Calculated properties

| formula | symmetry | system | measured | method | remark | result |
|---|---|---|---|---|---|---|
| TiTa2W2Cr | C2/m | - | - | PBEsol | - | compression modulus 239 GPa |
| VPbS2 | P63/mmc | -2% biaxial strain in the (11-20) plane | - | PBEsol | doubtful | mean density of states in a window of roughly ±0.2 eV centred on E_F 0.302 states/eV per atom |
| NaTiO3 | P4mm | - | - | PBEsol | - | V/N 13.1 Å^3/atom |
| tin germanide Sn4Ge3 | C2/m | - | - | revPBE | - | mean density of states in a window of roughly ±0.2 eV centred on E_F 0.481 states/eV per atom |
| Mg3H4O5 | P-3m1 | uniaxial strain ε = -2% along [1-100] | - | rev-vdW-DF2 | - | hole effective mass (harmonic mean over directions) 1.273 m_e; strain energy 1.986 meV per atom; tension-positive uniaxial stress -3.443 GPa |
| intermetallic Pt2CuAl6 | P-3m1 | at 6 GPa | - | r2SCAN | - | V/N 16.0 Å^3/atom |
| BaPb3Al2Bi2O12 | I4mm | - | - | PBE | doubtful | mean density of states in a window of roughly ±0.4 eV centred on E_F 0.206 states/eV per atom |
| body-centered cubic gold | - | - | - | PBEsol | doubtful | average distance from each atom to its closest neighbor 2.805 Å; average Au-site bond length (8 nearest neighbors) 2.805 Å |
| tantalum niobium nitride Ta2NbN3 | P3 | - | - | RPBE | doubtful: it includes the strain energy of another functional's geometry | E_form -1.19 eV per atom |
| ordered Sn0.25Si0.25Ge0.5 | P-4m2 | uniaxial strain ε = +2.4% along [001] | - | r2SCAN | - | min. optical phonon freq. at Γ (imag. as negative) 52.42 cm^-1 |
| MgI2 | - | sheet | - | PBEsol | - | min. optical phonon freq. at Γ (imag. as negative) 62.82 cm^-1 |
| gold gallium antimonide Au2GaSb | Pmn2_1 | - | - | PBE | doubtful: it includes the strain energy of another functional's geometry | E_form -0.08 eV per atom |
| ordered Ge0.25Si0.75O2 | P2/m | - | - | PBE0 | - | computed direct gap E_g,dir 6.170 eV |
| rubidium bromide (RbBr) | Pm-3m | +1% (001) biaxial strain | unstrained RbBr (Fm-3m): static permittivity 5 (at 2 MHz) | PBEsol+D3(BJ) | - | ε_s 6.8 |
| TaGe | P63/mmc | - | - | PBEsol | - | E_form -0.21 eV per atom |
| KYScTaO6 | P4mm | - | - | PBE+D3(BJ) | doubtful | electron effective mass 0.43 m_e |
| Ba2ZrHfO6 | P4/mmm | - | - | HSE06@PBE | - | computed direct gap E_g,dir 5.398 eV |
| Hf4GeAlC2 | P-6m2 | - | - | PBE | - | mean density of states in a window of roughly ±0.2 eV centred on E_F 0.365 states/eV per atom |
| ordered AlP0.5Sb0.5 | R3m | at 1 GPa | - | HSEsol | - | computed E_g 1.08 eV |
| intermetallic NaPt3Al | P6/mmm | uniaxial strain ε = +2% along [0001] | - | TPSS | - | mean density of states in a window of roughly ±0.2 eV centred on E_F 0.337 states/eV per atom |
| hexagonal gallium telluride | P6_3/mmc | - | GaTe (C2/m): formation enthalpy -78.8 kJ/mol (298 K, calorimetry) | PBE+D3(BJ) | - | E_form -0.31 eV per atom |
| Cd3ZnSe4 | P21 | +1.5% uniaxial strain along [001] | - | PBEsol | - | electron effective mass 0.06 m_e |
| MoSSe | P3m1 | - | - | rev-vdW-DF2 | - | mass per unit volume 6.055 g/cm3; average distance from each atom to its closest neighbor 2.468 Å; cell length a 3.223 Å; cell length c 6.310 Å; average Mo-site bond length (6 nearest neighbors) 2.494 Å |
| V7Ru6P8 | P6/m | - | - | PBE | - | magnetic moment per atom 0.05 μB per atom |
| 2H-zinc selenide | - | - | band gap 2.83 eV (wurtzite) | GW (G₀W₀@PBEsol) | - | computed direct gap E_g,dir 2.366 eV |
| ZrTa4C5 | R-3m | - | - | PET-MAD-S 1.6 (machine-learned potential) | without LO-TO splitting | maximum zone-center phonon frequency (no LO-TO splitting) 639 cm^-1 |
| rock-salt YS | Fm-3m | - | C44 30 GPa, Poisson's ratio 0.284 (NaCl type, polycrystal), longitudinal speed of sound 5.79 km/s (from the elastic constants, on a single crystal), transverse speed of sound 3.181 km/s (single crystal, isotropic average of ultrasonic single-crystal elastic constants), Debye temperature 370 K (from elastic constants, calculated from measured sound velocities, sound velocity) | PBEsol | - | elastic stiffness c44 25.01 GPa; Poisson's ratio (Hill) 0.294; longitudinal sound speed in the polycrystalline material 5.871 km/s; polycrystalline transverse sound velocity 3.171 km/s; elastic-constant Debye temperature T_D 386.1 K |
| ordered Sc0.5In0.5N | C2/m | - | - | PBE | - | electron effective mass 0.24 m_e |
| η-AuSn4 | Ccce | -2.25% (001) biaxial strain | - | PET-OMAD-S (machine-learned potential) | - | strain energy 6.953 meV per atom; mean in-plane stress (negative in compression) -2.074 GPa |
| intermetallic LaSnPd2 | P4/mmm | - | - | r2SCAN | - | mean density of states in a window of roughly ±0.2 eV centred on E_F 0.495 states/eV per atom; polycrystalline shear modulus in the Voigt-Reuss-Hill approximation 17.04 GPa; Young's modulus (Voigt–Reuss–Hill average) 48.16 GPa; elastic stiffness c11 140.4 GPa; elastic stiffness c12 86.20 GPa; elastic stiffness c13 73.53 GPa |
| ordered CdSe0.5S0.5 | P-4m2 | +1.5% (001) biaxial strain | - | Stillinger-Weber (force field) | - | min. optical phonon freq. at Γ (imag. as negative) 117.0 cm^-1 |
| gallium aluminum nitride GaAl2N3 | P-3m1 | +3.6% (10-10) biaxial strain | - | PET-OMAD-S (machine-learned potential) | - | strain energy 37.33 meV per atom; mean in-plane stress (negative in compression) 17.48 GPa |